First-principles data

* Al1 Cu4 Zn1 Zr2 (No. 164): r2SCAN+rVV10 volume 15.0 Å³/atom
* N2 Sc2 Zr1 (No. 166): HSE06+D3(BJ) volume 13.8 Å³/atom
* Au2 Sb1 Sn1 (No. 166): MS-PBEl volume 22.6 Å³/atom
* Au1 Sr1 Zn1 (No. 74): r2SCAN volume 22.3 Å³/atom
* Bi1 Cd2 O6 Sb1 (No. 148): HISS volume 13.4 Å³/atom
* C2 In1 Sn1 V4 (No. 187): r2SCAN volume 13.3 Å³/atom
* Al1 Ga3 N2 P2 (No. 8), [010] axis strained uniaxially by -0.75%: AM05 volume 15.3 Å³/atom
* InAl4N2P3 (R3m): HSE06 volume 17.2 Å³/atom
* Be2 K1 Li1 Sb2 (No. 164): PBEsol volume 21.4 Å³/atom
* Cs1 In1 Te2 (No. 5): PET-OMAD-S (machine-learned potential) volume 49.0 Å³/atom; vs experimental value: Cs1 In1 Te2 (C2/c): volume 42.56 Å³/atom (293 K, diffraction)
* Ag1 O2 (No. 71): CHGNet 0.3.0 (machine-learned potential) volume 14.4 Å³/atom
* PtNiGe2 (Pmc21): optB88-vdW volume 15.4 Å³/atom
* Mg1 S4 Sb1 Zn2 (No. 121): PET-OMat-S (machine-learned potential) volume 23.7 Å³/atom
* Ba2LuBiO6 (Fm-3m): SevenNet-l3i5+D3(BJ) (machine-learned potential) volume 15.7 Å³/atom
* HfTiMnNi (P4mm): MACE-MPA-0 (machine-learned potential) volume 14.5 Å³/atom
* Al1 Cu2 Ga1 Te4 (No. 82): HSE06 volume 27.7 Å³/atom